{"compound": "rhombohedral BiSbBr6", "space_group": "R3, #146", "system": "atomically thin sheet, 3-layer-thick film", "method": "PBE+D3(BJ)", "calculated electronic band gap [eV]": 2.44}
{"compound": "monoclinic Li4ScNbN4", "space_group": "P2/m, #10", "method": "DFT (r2SCAN)", "calculated electronic band gap [eV]": 1.22}
{"compound": "orthorhombic zirconium disilicide (ZrSi2)", "space_group": "Cmcm, #63", "system": "(001) facet, d_slab = 7.4 Å", "method": "AM05", "calculated electronic band gap [eV]": 0.00, "observed": "bulk ZrSi2 (Cmcm): band gap = 0 eV (metallic, no gap)"}
{"compound": "monoclinic MnFeCoPd3Ni6", "space_group": "Pm, #6", "method": "DFT (PBEsol)", "calculated electronic band gap [eV]": 0.00}
{"compound": "orthorhombic zinc monoantimonide", "space_group": "Pbca, #61", "system": "(001) facet, d_slab = 12.1 Å", "method": "HSE06@PBE", "calculated electronic band gap [eV]": 0.72, "observed": "bulk ZnSb (Pbca): band gap = 0.56 eV"}
{"compound": "Pb4SnS5", "space_group": "I4/mmm", "method": "DFT (r2SCAN)", "calculated electronic band gap [eV]": 0.34, "observed": "Pb0.8Sn0.2S (alloy, Pnma): band gap = 1.22 eV (295 K, diffuse reflectance)"}
{"compound": "rhombohedral Ga2CS", "space_group": "R3m, #160", "method": "revPBE+D3(BJ)", "calculated electronic band gap [eV]": 0.96}
{"compound": "trigonal RbKGeF6", "space_group": "P3m1, #156", "system": "(11-20) facet, d_slab = 5.9 Å", "method": "HSE06@PBE", "calculated electronic band gap [eV]": 7.66}
{"compound": "Be3CdS3Se", "space_group": "R3m", "system": "(11-20) surface, 9.0 Å film", "method": "HSE03", "calculated electronic band gap [eV]": 2.45}
{"compound": "monoclinic Li2AgBr3", "space_group": "C2/m, #12", "system": "(010) facet, d_slab = 6.0 Å", "method": "DFT (PBE)", "calculated electronic band gap [eV]": 2.76}
{"compound": "MnP-type tungsten phosphide", "space_group": "Pnma, #62", "system": "(001) facet, d_slab = 12.5 Å", "method": "vdW-DF-cx", "calculated electronic band gap [eV]": 0.00, "observed": "bulk WP (B31, Pnma): band gap = 0 eV (a metal, no gap)"}
{"compound": "monoclinic PtPdSe2S2", "space_group": "Pc, #7", "method": "GLLB-SC", "calculated electronic band gap [eV]": 0.61}
{"compound": "tetragonal NaInTe2", "space_group": "I4/mcm, #140", "system": "(101) facet, d_slab = 10.8 Å", "method": "PBE0@PBE", "calculated electronic band gap [eV]": 2.24}
{"compound": "orthorhombic Hf2PbSi", "space_group": "Pmn21, #31", "system": "(100) facet, d_slab = 7.9 Å", "method": "DFT (PBE)", "calculated electronic band gap [eV]": 0.00}
{"compound": "orthorhombic Ga2AlAsNP", "space_group": "C2221, #20", "method": "PBE+D3(BJ)", "calculated electronic band gap [eV]": 0.72}
{"compound": "titanium dioxide(B)", "system": "(100) facet, d_slab = 11.7 Å", "method": "HSE03", "calculated electronic band gap [eV]": 4.10, "observed": "TiO2 (TiO2 (B), C2/m): band gap = 3.0 eV (n-type)"}